First-principles data

rhombohedral Ir3La (space group R-3m, No. 166) by optB88-vdW -> calculated band gap 0.00 eV [experiment: band gap = 0 eV (a metal, no gap)]
hexagonal CoFe2Ni (space group P-6m2, No. 187) by DFT-PBEsol -> calculated band gap 0.00 eV
tetragonal yttrium oxide chloride (space group P4/nmm, No. 129) by rVV10 -> calculated band gap 5.05 eV
monoclinic Al2GaN2P (space group P21, No. 4), uniaxial [100] strain of +1% by DFT-PBE -> calculated band gap 2.55 eV
Ag2CdSiSe4 (space group Aem2) by HSE06@PBE -> calculated band gap 1.37 eV
Pb2HfSnO6 (space group P4/mmm) by HSE06@PBE -> calculated band gap 3.63 eV
cubic BrF6K2Pb (space group Fm-3m, No. 225) by DFT-PBEsol -> calculated band gap 0.00 eV
1T-hafnium(IV) sulfide, +1.5% biaxial strain parallel to (0001) by GW (G₀W₀@PBE) -> calculated band gap 1.93 eV [experiment: unstrained HfS2 (P-3m1): band gap = 1.96 eV (indirect)]
tetragonal BiKO6Ru2 (space group P4/mmm, No. 123) by HSEsol -> calculated band gap 0.00 eV
PdFe (space group Pm-3m) by PW91 (remark: not the ground state) -> calculated band gap 0.00 eV
SrO (space group P63/mmc), started as wurtzite by WC -> calculated band gap 2.62 eV [experiment: SrO (Fm-3m): band gap = 5.77 eV]
Ga3AlAs4 (space group Cm) by GW (G₀W₀@PBE) -> calculated band gap 1.57 eV [experiment: Ga0.75Al0.25As (alloy, F-43m): band gap = 1.81 eV (film, 300 K, direct, reflectivity)]
trigonal AlAuLu2Se5 (space group P3m1, No. 156), at 2 gigapascals by RPBE -> calculated band gap 0.00 eV
Si7C6Ge (space group R3m), at 8 GPa by rev-vdW-DF2 -> calculated band gap 0.00 eV
elemental ruthenium (Ru), +1.5% (10-10) biaxial strain, out-of-plane dimension fixed by DFT-PBEsol -> calculated band gap 0.00 eV [experiment: unstrained Ru (hexagonal, P63/mmc): band gap = 0 eV (a metal, no gap)]
LiH (space group Fm-3m), -1% biaxial strain in the (111) plane by GW (G₀W₀@PBE) -> calculated band gap 4.81 eV